β-CdC2O4: calculated and measured properties

Volume
- calculated, r2SCAN: 11.78 Å³/atom
- calculated, r²SCAN+D4: 11.56 Å³/atom
- calculated, HSE06: 12.27 Å³/atom
- calculated, r²SCAN+rVV10: 11.43 Å³/atom
- expt.: 11.66 Å³/atom (293 K, diffraction)